- As2PtRb2 (space group Cmcm): HSE06 calculated energy gap 0.00 eV
- B3NO11Si4 (space group P-6): r²SCAN ΔEf -2.65 eV atom⁻¹
- Sc2MgAl5 (space group P4/mmm), spin-orbit: if heavy: phonons alone in r2SCAN, at 300 K resistivity due to phonon scattering at room temperature, calculated with the r2SCAN functional and any correction for spin-orbit interaction 8.19 uOhm cm, r2SCAN electron mean free path at room temperature, including any spin-orbit correction 17.8 nm
- AlSeSi (space group R-3m): r2SCAN+D4 mean atomic volume 23.4 Å^3/atom
- SrCN2 (strontium carbodiimide) (space group Pnma): r2SCAN+rVV10 ΔEf -1.01 eV atom⁻¹ [expt.: SrCN2 (phase not stated): formation enthalpy = -72.5 kcal/mol (298 K)]
- NaIO3 (sodium iodate) (space group Pnma): r²SCAN crystal density 4.45 g/cm³, ΔE vs. competing phases -95 meV atom⁻¹, energy of cohesion 3.13 eV atom⁻¹ [expt.: density = 4.277 g/cm³ (orthorhombic)]
- C3Cl2Li6 (space group Pbca): HSE06 ΔEf -0.70 eV atom⁻¹
- w-boron monoarsenide: HSE06+D3 calculated direct band gap 3.17 eV, crystal density 5.41 g/cm³, ΔE vs. competing phases 10 meV atom⁻¹ [expt.: BAs (F-43m): density = 5.22 g/cm³; BAs (zinc blende, F-43m): smallest direct gap = 4.12 eV (300 K, spectroscopic ellipsometry)]
- CuNaSb2 (space group Pna21), temperature: 900, bands: hse06, carriers: electrons, doping: 19: strained cells' stresses (r2SCAN) longitudinal elastic constant cl (input to AMSET) 85 GPa
- HfN5Sc4 (space group I4/m), spin-orbit: if heavy: the Boltzmann equation for a metal (on r2SCAN's electron-phonon coupling, with PBEsol's spin-orbit correction) resistivity due to phonon scattering at room temperature, calculated with the r2SCAN functional and any correction for spin-orbit interaction 11.12 uOhm cm, phonon-limited resistivity at room temperature along the most conductive direction (r2SCAN, with any spin-orbit correction) 10.76 uOhm cm, resistivity along the most resistive direction divided by that along the least resistive (r²SCAN, any spin-orbit correction included) 1.05, r2SCAN electron mean free path at room temperature, including any spin-orbit correction 18.4 nm, electron transport relaxation time τtr at room temperature (Drude model, r2SCAN, incl. any SOC correction) 21.0 fs, r2SCAN square-wire resistivity ρ (w = 8 nm, T = 300 K, any SOC correction included) 27.3 uOhm cm
- SrSnO3 (strontium tin oxide) (space group R-3): r2SCAN+rVV10 calculated energy gap 3.51 eV [expt.: SrSnO3 (Pnma): band gap = 3.93 eV]
- Cu2GdMnNi2(110) slab (space group Cmmm): r²SCAN specific surface energy 1.62 J/m^2
- Mg3BN (space group P-3m1): PBEsol mean atomic volume 13.9 Å^3/atom
- SiTe4Tl2Zn (space group I-42m), temperature: 600, bands: hse06, carriers: electrons, doping: 19: phonons at Γ and the response to a field (r2SCAN+rVV10) εs (AMSET input) 27.9, effective polar optical phonon energy 9 meV
- ReSc2Tc3(10-13) slab (space group P63/mmc): r²SCAN specific surface energy 2.48 J/m^2
- In2S2Se (space group P-3m1): HSE06 (remark: or more) minimum same-k energy spacing from the lowest conduction band to the next near the conduction band minimum in HSE06 3 eV